DFT results

GGA-PBEsol predicts that Ba4Sr4CuAg3Sb4 (space group P-43m) has an average volume per atom of 32.0 A^3/atom.
HSE predicts that Ag4Au2Cu (space group Immm) has an average volume per atom of 16.9 A^3/atom.
PET-MAD-S 1.6 (machine-learned potential) gives monoclinic Cd4Sn2SeS7 (space group Pm, monoclinic) an average volume per atom of 27.2 A^3/atom.
PBEsol+D3 predicts that rhombohedral HgGeO3 (space group R-3c, rhombohedral) has an average volume per atom of 10.8 A^3/atom.
PET-OMAD-S (machine-learned potential) predicts that monoclinic Y2Cu2Ge (space group C2/m, monoclinic) has an average volume per atom of 18.9 A^3/atom.
As measured, NaLiTe (Pnma) has a volume of 25.07 Å³/atom (diffraction). GGA-PBEsol predicts that NaLiTe (space group P4/nmm) has an average volume per atom of 24.4 A^3/atom.
Experiment gives TiCo3 (Pm-3m) a volume of 11.80 Å³/atom (diffraction). r²SCAN gives L12 TiCo3 (remark: doubtful) an average volume per atom of 11.5 A^3/atom.
GGA-PBEsol gives Zr6CN3 (space group C2) an average volume per atom of 14.6 A^3/atom.
r²SCAN predicts that hexagonal LuCuAl (space group P-62m, hexagonal) has an average volume per atom of 17.9 A^3/atom.
r²SCAN+rVV10 predicts that tetragonal SrPdAl3 (space group I4mm, tetragonal) has an average volume per atom of 20.7 A^3/atom.
r²SCAN predicts that orthorhombic Cd3HgS4 (space group Amm2, orthorhombic) (remark: doubtful) has an average volume per atom of 26.9 A^3/atom.
r²SCAN+rVV10 predicts that monoclinic BaAsF (space group C2/m, monoclinic) has an average volume per atom of 24.3 A^3/atom.
PET-OMat-S (machine-learned potential) gives orthorhombic TaNbAu4 (space group Cmmm, orthorhombic) an average volume per atom of 17.5 A^3/atom.
GGA-PBEsol predicts that orthorhombic BaCa2Pb (space group Cmcm, orthorhombic) has an average volume per atom of 39.0 A^3/atom.
In the lab, NiC4N2H8O4 (C2/m) shows a volume of 8.53 Å³/atom (293 K, diffraction). rVV10 predicts that monoclinic NiC4N2H8O4 (space group C2/m, monoclinic) has an average volume per atom of 8.5 A^3/atom.
r²SCAN gives Pt2Cu (space group P63/mmc) an average volume per atom of 14.2 A^3/atom.
GGA-PBEsol predicts that triclinic La6CN2 (space group P-1, triclinic) has an average volume per atom of 25.6 A^3/atom.
PET-OMAD-S (machine-learned potential) predicts that monoclinic Sr2Ag2Ga (space group C2/c, monoclinic) has an average volume per atom of 25.7 A^3/atom.
GGA-PBEsol gives triclinic Ta2Nb2AsP7 (space group P1, triclinic) an average volume per atom of 15.9 A^3/atom.
GGA-PBEsol predicts that orthorhombic Hf10MoWCu4 (space group Cmmm, orthorhombic) (remark: doubtful: the cells may differ in a second way, such as a distortion that only some of them made, so their differences needn't come from the stated change) has an average volume per atom of 17.9 A^3/atom.
r²SCAN predicts that VW3 (space group Immm) has an average volume per atom of 15.2 A^3/atom.
SevenNet-0 (machine-learned potential) gives monoclinic Sr2PtZn (space group P21/m, monoclinic) an average volume per atom of 29.0 A^3/atom.
HSE predicts that monoclinic MgZn3Cd2S2Se4 (space group Cm, monoclinic) has an average volume per atom of 24.3 A^3/atom.
SevenNet-l3i5 (machine-learned potential) predicts that monoclinic NiAg2Cu5 (space group Cm, monoclinic) has an average volume per atom of 13.4 A^3/atom.
r²SCAN gives orthorhombic HfPTe (space group Immm, orthorhombic) an average volume per atom of 22.7 A^3/atom.
PET-MAD-S 1.6 (machine-learned potential) gives orthorhombic Mo2As2P (space group Imm2, orthorhombic) an average volume per atom of 16.9 A^3/atom.
r²SCAN gives rhombohedral Sc2ZnAl3 (space group R-3m, rhombohedral) an average volume per atom of 17.6 A^3/atom.
As measured, LaVO4 (P21/c) has a volume of 13.90 Å³/atom (293 K, diffraction). GGA-PBEsol gives tetragonal LaVO4 (space group I41/a, tetragonal) an average volume per atom of 13.2 A^3/atom.
Experiment gives MnRhSb (F-43m) a volume of 19.34 Å³/atom (diffraction). SevenNet-0 (machine-learned potential) predicts that MnRhSb (space group F-43m) has an average volume per atom of 19.0 A^3/atom.
PET-OMAD-S (machine-learned potential) predicts that CdSiP2 chalcopyrite has an average volume per atom of 20.9 A^3/atom.
r²SCAN predicts that monoclinic Sc6SiSe3S2 (space group C2/m, monoclinic) has an average volume per atom of 19.6 A^3/atom.
SevenNet-0 (machine-learned potential) gives monoclinic Ba5SrS5O (space group Cm, monoclinic) an average volume per atom of 31.0 A^3/atom.